B2NP (No. 160) / DFT-LDA (remark: without LO-TO splitting) / highest optical phonon frequency at Γ 1034 cm-1
rock-salt vanadium(IV) carbide (No. 225), +1% equibiaxial strain in (001) / GGA-PBEsol (remark: without LO-TO splitting) / highest optical phonon frequency at Γ 585 cm-1
TaNbP2 (No. 187), under an applied pressure of 16 GPa / r2SCAN+rVV10 (remark: without LO-TO splitting) / highest optical phonon frequency at Γ 444 cm-1
CoNiTi2O6 (No. 146) / MACE-MPA-0 (machine-learned potential) (remark: without LO-TO splitting) / highest optical phonon frequency at Γ 673 cm-1
GaN (P63/mmc) / PBE+D3(BJ)-ATM (remark: without LO-TO splitting) / highest optical phonon frequency at Γ 647 cm-1 [experiment: GaN (F-43m): highest zone-centre phonon = 552 cm⁻¹]
Fe2Co3Pd3 (No. 47) / MACE-MPA-0 (machine-learned potential) (remark: without LO-TO splitting) / highest optical phonon frequency at Γ 215 cm-1
MgCdIn4O8 (No. 216) / GGA-PBEsol (remark: without LO-TO splitting) / highest optical phonon frequency at Γ 610 cm-1
Ba2BiTaO6 (R-3), +0.8% biaxial strain in the (0001) plane / GGA-PBEsol (remark: without LO-TO splitting) / highest optical phonon frequency at Γ 751 cm-1
PtS (P42/mmc), -2% biaxial strain in the (001) plane / SevenNet-0 (machine-learned potential) (remark: without LO-TO splitting) / highest optical phonon frequency at Γ 376 cm-1
WZ indium monophosphide, +4.5% strain along [0001], no Poisson relaxation / revPBE (remark: without LO-TO splitting) / highest optical phonon frequency at Γ 281 cm-1 [experiment: InP (F-43m): highest zone-centre phonon = 304 cm⁻¹ (at room temperature, by Raman scattering, on a single crystal)]
Pt7Au (No. 225) / EAM (force field) (remark: without LO-TO splitting) / highest optical phonon frequency at Γ 159 cm-1
Ti2PbSnO6 (No. 148) / SevenNet-l3i5 (machine-learned potential) (remark: without LO-TO splitting) / highest optical phonon frequency at Γ 616 cm-1